1. IrNiSn4 in #166: LDA N(E) within ~0.2 eV of E_F 0.410 states/eV per atom
2. MgNi2Al in P4/mmm, on the lattice of MgPt2Al: PBEsol basal-plane ρλ 9.042 10⁻¹⁶ Ω m², ρ_0λ along c 11.04 10⁻¹⁶ Ω m²
3. Ruddlesden-Popper Sr3Fe2O6, +4.5% shear strain between [001] and [110]: HISS (remark: not the ground state) magnetic moment per atom 0.91 μB/atom
4. Ru2ZnP in #123: r²SCAN N(E) within ~0.2 eV of E_F 0.587 states/eV per atom, Fermi-surface average of v_F 3.964 10⁵ m/s, ħω_p (directional average) 6.382 eV, intraband plasma energy for polarisation parallel to the basal plane 6.686 eV, Drude plasma frequency for light polarized along c 5.723 eV, product of resistivity and electron mean free path, averaged over directions 8.881 10⁻¹⁶ Ω m²
5. ScTiZn in #129: PBEsol bulk modulus B 91 GPa
6. Al7P2As3Sb2 in R3m, -3% biaxial strain in the (10-10) plane: r²SCAN lattice parameter c 67.94 Å, density 3.712 g/cc, average nearest-neighbour interatomic distance 2.419 Å, shortest P–neighbor distance in the first coordination shell 2.331 Å, longest P bond length in the first coordination shell 2.454 Å, strain perpendicular to the (10-10) plane 2.020 %
7. BaCaAuAs in #216, on the lattice of BaCaAuSb: WC calculated smallest valence-to-conduction band gap at the same k-point 0.814 eV
8. CoNiAs in #189: AM05 N(E) within ~0.4 eV of E_F 0.854 states/eV per atom
9. NiPtAs2 in #164: SevenNet-0 (machine-learned potential) formation energy per atom -0.29 eV/atom
10. Sc2TiZn in P4/mmm: PBEsol lowest optical-branch frequency at the BZ center (negative for an imaginary mode) 145.0 cm-1
11. cinnabar CdTe, +2.4% biaxial strain in the (10-10) plane: Stillinger-Weber (force field) mean atomic volume 33.1 Å3/atom; vs observed: unstrained CdTe (F-43m): volume = 34.01 Å³/atom (diffraction)
12. CuAgGe2N2O2 in #6: DD-RSH-CAM calculated E_gap 3.02 eV
13. r-BS in #166: DD-r2SCANH calculated smallest valence-to-conduction band gap at the same k-point 4.473 eV
14. NbRuRhCu in Pmmm, on the lattice of NbRuNiCu: TM N(E) within ~0.2 eV of E_F 0.883 states/eV per atom, Fermi-surface average of v_F 2.848 10⁵ m/s
15. TiS2 in #186: rVV10 (remark: without LO-TO splitting) top zone-centre optical mode 370 cm-1
16. SrBeSbH in #156, +1.5% uniaxial strain along [0001]: HSE06 lattice parameter a 4.214 Å, lattice parameter c 4.993 Å, density 4.746 g/cc, average nearest-neighbour interatomic distance 1.981 Å, shortest Sr–neighbor distance in the first coordination shell 2.486 Å, longest Sr bond length in the first coordination shell 2.486 Å
17. ordered In0.5Al0.5Ag3 in #123: HSE06 (remark: doubtful: it includes the strain energy of another functional's geometry) formation energy per atom -0.05 eV/atom
18. Pb3Zn2Se5 in C2/m, on the lattice of Pb3Zn2S5: PBEsol average nearest-neighbour interatomic distance 2.502 Å, avg. 1NN shell distance (Se site) 2.524 Å
19. InAlSb2 in P-4m2, +1% biaxial strain in the (001) plane: r²SCAN strain perpendicular to the (001) plane -1.035 %
20. MgTiGa2 in P4/mmm, on the lattice of MgZrGa2: r²SCAN average nearest-neighbour interatomic distance 2.908 Å, mean Ti-site bond distance (CN = 12) 2.934 Å
21. TiMoP2 in #164: r²SCAN formation energy per atom -0.93 eV/atom
22. ordered Sr0.5Ca0.5NbB4 in #71: PBEsol Debye temperature Θ_D from the average sound velocity 871.8 K
23. Si3Ge2Sn in #44: AM05 (remark: doubtful: the gap is so narrow that the bands may be inverted) orientationally averaged effective hole mass (harmonic average) 0.123 m_0
24. ordered YInSe1.5S1.5 in #8: r2SCAN+D3(BJ) mean atomic volume 27.0 Å3/atom